DFT results

Yb2HfZrSb2 (space group No. 115) by r²SCAN+rVV10 -> enthalpy of formation -0.89 eV atom⁻¹
BiCuOSe (space group No. 129) by DFT-r2SCAN -> enthalpy of formation -0.72 eV atom⁻¹
Ba6Sb4O9 (space group No. 156) by DFT-r2SCAN -> enthalpy of formation -2.19 eV atom⁻¹
Zn2P2Se6 (space group No. 148) by HSE06+D3 -> enthalpy of formation -0.40 eV atom⁻¹
KSnCl3 (space group No. 36) by r²SCAN+rVV10 -> enthalpy of formation -1.65 eV atom⁻¹
melilite-type Ca2ZnGe2O7 by r²SCAN+rVV10 -> enthalpy of formation -2.40 eV atom⁻¹
YAg2 (space group I4/mmm) by DFT-r2SCAN -> enthalpy of formation -0.32 eV atom⁻¹; vs experimental value: formation enthalpy = -79.8 kJ/mol (high-temperature direct synthesis calorimetry)
ZrNF (space group R-3m) by r²SCAN+rVV10 -> enthalpy of formation -2.76 eV atom⁻¹
KNa3Th2P4 (space group No. 164) by r²SCAN+rVV10 -> enthalpy of formation -0.90 eV atom⁻¹
V2Si2O9 (space group No. 31) by DFT-r2SCAN -> enthalpy of formation -2.68 eV atom⁻¹
Tb2Rh3Sn5 (space group Ibam) by DFT-PBEsol -> enthalpy of formation -0.67 eV atom⁻¹
LiBaBi (space group No. 194) by HSE06+D3 -> enthalpy of formation -1.05 eV atom⁻¹
CsTa3Se6 (space group No. 162) by DFT-PBE -> enthalpy of formation -0.90 eV atom⁻¹
AcOI (space group No. 129) by r²SCAN+D4 -> enthalpy of formation -3.09 eV atom⁻¹
CsPt2P2 (space group C2/m) by DFT-r2SCAN -> enthalpy of formation -0.66 eV atom⁻¹
TlLaTe2 (space group No. 166) by r²SCAN+rVV10 -> enthalpy of formation -1.32 eV atom⁻¹